First-principles data

When CsSb2Se4 in P-1 is calculated with an optimally tuned hybrid with spin-orbit coupling, the calculated band gap is 1.75 eV.

When WO3 in P21/c is calculated with r²SCAN+rVV10, the net moment is 0.00 μB/atom.

We ran r²SCAN+rVV10 on V2CN in P63/mmc and found that its energy of formation is -0.91 eV/atom.

When AlN–GaN mixed crystal with 40% GaN and Mg impurities at a density of 10^15 cm⁻³ (growth conditions: 800 °C, anion share 1) is calculated with VASP (PBEsol with hybrid band edges), the acceptor level is 0.943 eV.

We ran DD-RSH-CAM, with the vacuum from r²SCAN+rVV10 on the (001) surface of LaOI in P4/nmm and found that its ionisation energy by DD-RSH-CAM is 7.68 eV and its electron affinity by DD-RSH-CAM is 2.07 eV.

We ran r2SCAN on the hydrogen interstitial in L12 ScAl3 and found that its binding energy of one added H atom is -0.73 eV, its volume that one added H atom takes up is 4.1 Å³ and its change of the cell's net moment with one H atom added is 0.00 μB.

We ran r2SCAN on Sr3Ca2Ti2O7(O2)2 in C2/m and found that its density is 4.29 g/cm³, its energy above competing phases is 59 meV/atom and its cohesive energy is 5.71 eV/atom.

We ran r²SCAN hyperfine tensor with core polarisation on the diamond NV⁻ colour centre with silicon in three cap positions and found that its contact coupling a of ¹³C at C1 is 129 MHz.

When Cu3Ga in P63/mmc is calculated with r2SCAN, the volume is 12.1 Å³/atom.

When PtBe3Al2 in R-3m is calculated with the learned potential PET-MAD, at its own relaxed structure and not DFT's, the volume in a learned potential, at its own relaxed structure is 11.33 Å³ per atom, the formation energy in a learned potential, at its own relaxed structures is -0.405 eV per atom and the energy above rivals in a learned potential, at its own relaxed structures is 77 meV per atom.

When Th2Al2C3 in Pnnm is calculated with r²SCAN+rVV10, the volume is 15.7 Å³/atom.

We ran r²SCAN+rVV10 on rock-salt LaS in Fm-3m and found that its volume is 25.2 Å³/atom. Measurements on it find a volume of 25.08 Å³/atom (diffraction).

When the (111) surface of YSnGe in Cmcm is calculated with r2SCAN, the surface energy is 0.83 J/m2.

We ran DD-r²SCANH with spin-orbit coupling on SrHf(BO3)2 in R-3 and found that its calculated band gap is 8.94 eV.

We ran our DFT code (r²SCAN) on niobium-doped WS2 with a dopant concentration of 10^20.32 cm⁻³, annealed at 600 °C after growth at 1050 °C, an anion share of 0.6 and a hydrogen partial pressure of 10^−3.5 bar (remark: hydrogen from H2 or its compound with the anion, whichever gives it the lower chemical potential) and found that its log10 of the holes per cm³ is 20.32, its acceptor level is 0.110 eV, its log10 of the solubility per cm³ is 20.72 and its supersaturation is -0.272 eV.

When the (010) surface of CsTaNbS4 in Cmm2 is calculated with r2SCAN, the work function is 0.79 eV.

We ran rev-vdW-DF2 on LiSnOBr in P21/m and found that its calculated least direct gap is 1.92 eV.

We ran our DFT code (r²SCAN) on CuGaSe2-based alloy (CuGaS2 fraction: 20%, dopant: Zn, doping level: 10^20.7/cm³, growth temp.: 950 °C, anion share: 1, Cu share: 1) and found that its acceptor level is 0.0497 eV.

We ran HSE06 on suredaite (PbSnS3) and found that its calculated least direct gap is 1.64 eV. Experiment gives it a band gap of 1.05 eV (orthorhombic).

We ran NEVPT2 on AlMoReO8 in P3m1 and found that its energy of Cr³⁺'s ⁴T2 band is 1.94 eV and its energy of Cr³⁺'s ⁴T1(F) band is 2.93 eV.

We ran Band-to-band tunnelling model with HSE06 gap and PBE momentum matrix elements on 20 µm of 2H-SiC, doped to 3e15 cm⁻³ (remark: an upper limit) and found that its log10 of the tunnelling current at breakdown is -20 A/cm².

We ran r²SCAN+rVV10 on Sc2O2S in P63/mmc and found that its volume is 13.4 Å³/atom. Experiment gives it a volume of 13.43 Å³/atom (diffraction).

When the (113) surface of AcPt2Si2 in C2/m is calculated with r2SCAN, the work function is 3.66 eV.

We ran r2SCAN on a neutral vacancy on the oxygen sublattice in dolomite-type CaSn(BO3)2 and found that its change of the net moment by a vacancy is 0.00 μB.

We ran PET-MAD corrected by r²SCAN, by classical dynamics on Li3ZnInS4 in Pc (element: Li, temperature: 600, vacancies: 2) and found that its log10 of Li's tracer diffusion coefficient (or its upper limit) at 600 K with 2% of its sites empty, in dynamics under a potential corrected by DFT is -5.41 cm²/s, its log ionic conductivity of Li (or its upper limit) at 600 K with 2% of its sites empty is -0.32 log₁₀ of S/cm and its activation energy of Li's diffusion with 2% of its sites empty, in dynamics under a potential corrected by DFT is 0.27 eV.

When SiO2: α-quartz with 1 C, 1 Na and 1 O added, in charge state +1, structure e23f21 is calculated with our DFT code (PBEsol), the energy from the start is -0.20 eV.

We ran PBE on NiSi2 in Fm-3m and found that its calculated band gap is 0.00 eV.

When CuSe2 in Pa-3 is calculated with r2SCAN, the energy of formation is -0.13 eV/atom. Experimentally, CuSe2 (phase not stated) has a formation enthalpy of -0.149 eV/atom (298 K).

When Ti2Ag2O in P-3m1 is calculated with r2SCAN, the volume is 14.3 Å³/atom.

We ran r²SCAN+rVV10 on the (0001) surface of LiTiON in P-3m1 and found that its ionization energy is 8.02 eV.

We ran B3LYP-D3(BJ) on tetrakis(methylthio)silane at 450 °C and found that its saddle energy on oxide is 0.88 eV and its reaction energy on oxide is -0.65 eV.

We ran HSE06 on TlY2F7 in Pmmn and found that its calculated least direct gap is 6.87 eV and its calculated band gap with spin-orbit coupling is 6.35 eV.